Simulation summary

[DFT-r2SCAN] tetragonal MgRhTi (space group #129): unscreened plasma frequency = 3.3 eV, Fermi-surface rms of the electron group velocity = 0.36 ×10⁶ m/s, density of states at the Fermi level for both spins = 0.51 per eV per atom, electron-phonon coupling parameter λep = 0.29, λtr = 0.26, phonon energy ħω where cumulative λtr(ω) reaches λtr/2 = 27 meV
[PBEsol with spin–orbit coupling] hexagonal Al3CTa5 (space group #193): plasma frequency along the a axis = 1.6 eV, ωp (E ∥ c) = 3.3 eV
[DFT-PBEsol] tetragonal Al5HfMn2 (space group #139): majority-spin plasma energy = 2.2 eV, majority-spin DOS at EF = 0.21 per eV per atom, majority-spin electron–phonon coupling constant λ = 0.21, electron–phonon transport coupling constant λtr for majority-spin carriers = 0.21, plasma frequency of the minority-spin carriers = 2.4 eV, N(EF) for minority spin = 0.22 per eV per atom
[DFT-r2SCAN] tetragonal AlHfIr2 (space group #139): unscreened plasma frequency = 5.3 eV, Fermi-surface rms of the electron group velocity = 0.97 ×10⁶ m/s, ħω_ln = 11 meV, coupling-weighted RMS phonon energy = 16 meV, Eliashberg function moment 2∫ω α²F(ω) dω = 64 meV², phonon energy at 50% of the integrated e-ph coupling strength λ = 9.5 meV
[DFT-r2SCAN] CuAl2-type AgIn2: plasma frequency along the a axis = 8.3 eV, ωp (E ∥ c) = 8.0 eV
[DFT-r2SCAN] La5Ru3Ga2 (space group I213): unscreened plasma frequency = 2.1 eV, Fermi-surface rms of the electron group velocity = 0.24 ×10⁶ m/s, density of states at the Fermi level for both spins = 0.70 per eV per atom, electron-phonon coupling parameter λep = 0.77, λtr = 0.78, phonon energy ħω where cumulative λtr(ω) reaches λtr/2 = 9.3 meV
[DFT-PBEsol] hexagonal AsCrNi (space group #189): majority-spin plasma energy = 1.7 eV, majority-spin DOS at EF = 0.60 per eV per atom, majority-spin electron–phonon coupling constant λ = 0.76, electron–phonon transport coupling constant λtr for majority-spin carriers = 0.73, plasma frequency of the minority-spin carriers = 1.2 eV, N(EF) for minority spin = 0.12 per eV per atom
[DFT-r2SCAN] orthorhombic NiSi (space group #59): unscreened plasma frequency = 5.1 eV, Fermi-surface rms of the electron group velocity = 0.67 ×10⁶ m/s, ħω_ln = 22 meV, coupling-weighted RMS phonon energy = 29 meV, Eliashberg function moment 2∫ω α²F(ω) dω = 170 meV², phonon energy at 50% of the integrated e-ph coupling strength λ = 22 meV [measured: NiSi (Pnma): plasma energy 3.8 eV (Drude fit to optical constants)]
[DFT-r2SCAN] tetragonal Pt6TiY (space group #123): unscreened plasma frequency = 3.6 eV, Fermi-surface rms of the electron group velocity = 0.43 ×10⁶ m/s, density of states at the Fermi level for both spins = 0.43 per eV per atom, electron-phonon coupling parameter λep = 0.20, λtr = 0.19, phonon energy ħω where cumulative λtr(ω) reaches λtr/2 = 13 meV
[DFT-r2SCAN] Mg3Pd (space group P63cm): unscreened plasma frequency = 5.4 eV, Fermi-surface rms of the electron group velocity = 0.72 ×10⁶ m/s, ħω_ln = 12 meV, coupling-weighted RMS phonon energy = 19 meV, Eliashberg function moment 2∫ω α²F(ω) dω = 120 meV², phonon energy at 50% of the integrated e-ph coupling strength λ = 12 meV
[DFT-r2SCAN] cubic ordered Hf0.25Zr0.75C (space group #221): unscreened plasma frequency = 3.1 eV, Fermi-surface rms of the electron group velocity = 0.64 ×10⁶ m/s, ħω_ln = 41 meV, coupling-weighted RMS phonon energy = 50 meV, Eliashberg function moment 2∫ω α²F(ω) dω = 470 meV², phonon energy at 50% of the integrated e-ph coupling strength λ = 55 meV
[DFT-r2SCAN] hexagonal Al3Hf4 (space group #191): plasma frequency along the a axis = 2.7 eV, ωp (E ∥ c) = 4.7 eV
[DFT-r2SCAN] NiAs-type RhTe: unscreened plasma frequency = 5.7 eV, Fermi-surface rms of the electron group velocity = 0.65 ×10⁶ m/s, ħω_ln = 12 meV, coupling-weighted RMS phonon energy = 13 meV, Eliashberg function moment 2∫ω α²F(ω) dω = 110 meV², phonon energy at 50% of the integrated e-ph coupling strength λ = 12 meV
[PBEsol with spin–orbit coupling] orthorhombic Sb3Sc4Se (space group #65): unscreened plasma frequency = 3.6 eV, Fermi-surface rms of the electron group velocity = 0.61 ×10⁶ m/s, ħω_ln = 18 meV, coupling-weighted RMS phonon energy = 21 meV, Eliashberg function moment 2∫ω α²F(ω) dω = 92 meV², phonon energy at 50% of the integrated e-ph coupling strength λ = 21 meV
[PBEsol with spin–orbit coupling] tetragonal Al2Rh3Ta (space group #123): unscreened plasma frequency = 5.3 eV, Fermi-surface rms of the electron group velocity = 0.69 ×10⁶ m/s, density of states at the Fermi level for both spins = 0.31 per eV per atom, electron-phonon coupling parameter λep = 0.27, λtr = 0.28, phonon energy ħω where cumulative λtr(ω) reaches λtr/2 = 12 meV
[DFT-PBEsol] CaMn3V4O12 (space group Im-3): majority-spin plasma energy = 2.0 eV, majority-spin DOS at EF = 0.42 per eV per atom, majority-spin electron–phonon coupling constant λ = 0.58, electron–phonon transport coupling constant λtr for majority-spin carriers = 0.62, plasma frequency of the minority-spin carriers = 0.80 eV, N(EF) for minority spin = 0.065 per eV per atom
[DFT-r2SCAN] La2Ru3RhSi4 (space group P-4m2): unscreened plasma frequency = 3.9 eV, Fermi-surface rms of the electron group velocity = 0.49 ×10⁶ m/s, ħω_ln = 20 meV, coupling-weighted RMS phonon energy = 26 meV, Eliashberg function moment 2∫ω α²F(ω) dω = 200 meV², phonon energy at 50% of the integrated e-ph coupling strength λ = 18 meV
[DFT-r2SCAN] tetragonal Ni2Si2Tb (space group #139): plasma frequency along the a axis = 4.6 eV, ωp (E ∥ c) = 6.0 eV
[DFT-r2SCAN] rhombohedral ordered Hf0.5Ti0.5N (space group #166): unscreened plasma frequency = 7.1 eV, Fermi-surface rms of the electron group velocity = 0.72 ×10⁶ m/s, density of states at the Fermi level for both spins = 0.39 per eV per atom, electron-phonon coupling parameter λep = 0.79, λtr = 1.08, phonon energy ħω where cumulative λtr(ω) reaches λtr/2 = 25 meV
[DFT-r2SCAN] VSiAs (space group P4/nmm): unscreened plasma frequency = 1.9 eV, Fermi-surface rms of the electron group velocity = 0.36 ×10⁶ m/s, density of states at the Fermi level for both spins = 0.16 per eV per atom, electron-phonon coupling parameter λep = 0.10, λtr = 0.11, phonon energy ħω where cumulative λtr(ω) reaches λtr/2 = 24 meV
[DFT-r2SCAN] orthorhombic BaIn3Pd2 (space group #63): unscreened plasma frequency = 3.6 eV, Fermi-surface rms of the electron group velocity = 0.47 ×10⁶ m/s, density of states at the Fermi level for both spins = 0.54 per eV per atom, electron-phonon coupling parameter λep = 0.51, λtr = 0.50, phonon energy ħω where cumulative λtr(ω) reaches λtr/2 = 9.2 meV
[DFT-r2SCAN] hexagonal B2MgNi3 (space group #181): unscreened plasma frequency = 1.7 eV, Fermi-surface rms of the electron group velocity = 0.26 ×10⁶ m/s, ħω_ln = 29 meV, coupling-weighted RMS phonon energy = 42 meV, Eliashberg function moment 2∫ω α²F(ω) dω = 170 meV², phonon energy at 50% of the integrated e-ph coupling strength λ = 27 meV
[DFT-PBEsol] tetragonal FeNi4 (space group #87): majority-spin plasma energy = 5.0 eV, majority-spin DOS at EF = 0.17 per eV per atom, majority-spin electron–phonon coupling constant λ = 0.06, electron–phonon transport coupling constant λtr for majority-spin carriers = 0.058, plasma frequency of the minority-spin carriers = 2.6 eV, N(EF) for minority spin = 1.60 per eV per atom
[DFT-r2SCAN] antiperovskite InNNi3: unscreened plasma frequency = 3.0 eV, Fermi-surface rms of the electron group velocity = 0.37 ×10⁶ m/s, ħω_ln = 18 meV, coupling-weighted RMS phonon energy = 25 meV, Eliashberg function moment 2∫ω α²F(ω) dω = 150 meV², phonon energy at 50% of the integrated e-ph coupling strength λ = 15 meV
[DFT-r2SCAN] ThCr2Si2-type Ir2Si2Tb: unscreened plasma frequency = 4.5 eV, Fermi-surface rms of the electron group velocity = 0.56 ×10⁶ m/s, density of states at the Fermi level for both spins = 0.40 per eV per atom, electron-phonon coupling parameter λep = 0.35, λtr = 0.36, phonon energy ħω where cumulative λtr(ω) reaches λtr/2 = 14 meV
[DFT-r2SCAN] Sr3Ca2Al9 (space group R-3m): unscreened plasma frequency = 3.2 eV, Fermi-surface rms of the electron group velocity = 0.52 ×10⁶ m/s, ħω_ln = 21 meV, coupling-weighted RMS phonon energy = 24 meV, Eliashberg function moment 2∫ω α²F(ω) dω = 180 meV², phonon energy at 50% of the integrated e-ph coupling strength λ = 23 meV
[DFT-r2SCAN] cubic CDy3Sn (space group #221): unscreened plasma frequency = 3.3 eV, Fermi-surface rms of the electron group velocity = 0.49 ×10⁶ m/s, ħω_ln = 14 meV, coupling-weighted RMS phonon energy = 24 meV, Eliashberg function moment 2∫ω α²F(ω) dω = 170 meV², phonon energy at 50% of the integrated e-ph coupling strength λ = 12 meV
[DFT-r2SCAN] rhombohedral GaMg2Ni3 (space group #166): unscreened plasma frequency = 3.8 eV, Fermi-surface rms of the electron group velocity = 0.46 ×10⁶ m/s, density of states at the Fermi level for both spins = 0.36 per eV per atom, electron-phonon coupling parameter λep = 0.15, λtr = 0.15, phonon energy ħω where cumulative λtr(ω) reaches λtr/2 = 21 meV
[DFT-r2SCAN] tetragonal Ge2InPr2 (space group #127): plasma frequency along the a axis = 3.0 eV, ωp (E ∥ c) = 4.1 eV
[DFT-r2SCAN] rhombohedral Pd3S8 (space group #148): unscreened plasma frequency = 3.6 eV, Fermi-surface rms of the electron group velocity = 0.51 ×10⁶ m/s, density of states at the Fermi level for both spins = 0.37 per eV per atom, electron-phonon coupling parameter λep = 0.45, λtr = 0.49, phonon energy ħω where cumulative λtr(ω) reaches λtr/2 = 20 meV
[DFT-r2SCAN] cubic Ga12RhSc4 (space group #229): unscreened plasma frequency = 4.0 eV, Fermi-surface rms of the electron group velocity = 0.65 ×10⁶ m/s, ħω_ln = 16 meV, coupling-weighted RMS phonon energy = 19 meV, Eliashberg function moment 2∫ω α²F(ω) dω = 120 meV², phonon energy at 50% of the integrated e-ph coupling strength λ = 17 meV
[DFT-r2SCAN] C15 CaPd2 (space group Fd-3m): unscreened plasma frequency = 3.8 eV, Fermi-surface rms of the electron group velocity = 0.41 ×10⁶ m/s, density of states at the Fermi level for both spins = 0.63 per eV per atom, electron-phonon coupling parameter λep = 0.23, λtr = 0.31, phonon energy ħω where cumulative λtr(ω) reaches λtr/2 = 10 meV